With vdW-DF-cx, we obtain for GaMg2AgSe4 in I-42m, No. 121 (remark: doubtful: it includes the strain energy of another functional's geometry) a formation enthalpy of -0.8 eV/atom. With HSE12, we obtain for InGa3Al2N6 in Pmm2 a calculated minimum vertical band gap of 3.069 eV. Calculations on Ti2Pt2SnSi in P-4m2 with DFT-r2SCAN yield a K_0 of 165 GPa. Calculations on CrBr2Cl in P1, No. 1 with DD-r2SCANH yield a net magnetic moment μ of 0.8 μB/atom. Calculations on GaBP2 in R3m, No. 160 (+1.5% biaxial strain in the (10-10) plane) with DFT-HSE06 yield a calculated minimum vertical band gap of 1.965 eV. With DFT-HSE06, we obtain for Cu2InAlSSe3 in P1 a lowest zone-centre optic mode frequency (negative when imaginary) of 61.40 cm-1. Calculations on Pd3W in I4/mmm, No. 139 (+2% uniaxial strain along [110]) with EAM (force field) (remark: without LO-TO splitting) yield a highest phonon wavenumber at q = 0 (without LO–TO splitting) of 195 cm-1. Calculations on LuKSe2 in P-3m1, No. 164 (-1% biaxial strain in the (10-10) plane) with RS-DDH yield a calculated bandgap of 3.3 eV. Calculations on strontium hafnium oxide in R-3, No. 148 with DFT-PBEsol yield a lowest zone-centre optic mode frequency (negative when imaginary) of 113.9 cm-1, an average electronic part of the relative permittivity of 3.940, an isotropically averaged refractive index n(λ → ∞) of 1.985 and a birefringence (n_e − n_o) of -0.098. With DFT-r2SCAN, we obtain for LuDyO4 in Cm a net magnetic moment μ of 0.8 μB/atom. Calculations on YLiSeTe in P3m1, No. 156 (on the lattice of LiScSeTe) with DFT-HSE06 yield a calculated minimum vertical band gap of 3.059 eV. With DFT-r2SCAN, we obtain for CuSn2Sb in R3m (on the lattice of AuSn2Sb) a basal-plane ρλ of 14.59 10⁻¹⁶ Ω m² and a (ρλ)_c of 10.76 10⁻¹⁶ Ω m². With DFT-r2SCAN, we obtain for AlGaLu3N5 in I4mm, No. 107 (on the lattice of Sc3GaAlN5) a calculated bandgap of 0.0 eV. With DFT-r2SCAN, we obtain for MgSrSSe in R3m, No. 160 a volume per atom of 24 A^3/atom. With DFT (LDA), we obtain for SnCaS2 in P4/mmm, No. 123 (+3% biaxial strain in the (001) plane) a strain energy of 19.38 meV atom⁻¹ and a mean in-plane normal stress in the tension-positive convention of 4.235 GPa. With DFT-r2SCAN, we obtain for Mg5ZnTe6 in P-31m (-2% uniaxial strain along [0001]) a volume per atom of 26 A^3/atom. Calculations on 3R-zirconium(II) chloride with rev-vdW-DF2 yield a volume per atom of 21 A^3/atom. Experimentally, ZrCl2 (R3m) has a volume of 21.33 Å³/atom (diffraction). Calculations on HfSrF6 in R-3m, No. 166 with rev-vdW-DF2 yield a formation enthalpy of -4.0 eV/atom. With DFT-HSE06, we obtain for Ta2NbMo3 in P4/mmm a volume per atom of 16 A^3/atom. With SevenNet-0 (machine-learned potential), we obtain for HfZr3Pd2 in P4mm a volume per atom of 20 A^3/atom. With HSE06+D3, we obtain for Zr2HfS6 in P-31m, No. 162 a volume per atom of 23 A^3/atom. With HSE06+D3(BJ), we obtain for In2Sb2S3Se3 in R3m, No. 160 a volume per atom of 24 A^3/atom. With DFT-HSE06, we obtain for Sn2Ge3Si3 in Amm2, No. 38 an average electron effective mass of 0.11 mₑ. With r2SCAN-L, we obtain for HgCdZn2S3Se in Amm2, No. 38 (+1.5% biaxial strain in the (100) plane) a volume per atom of 24 A^3/atom.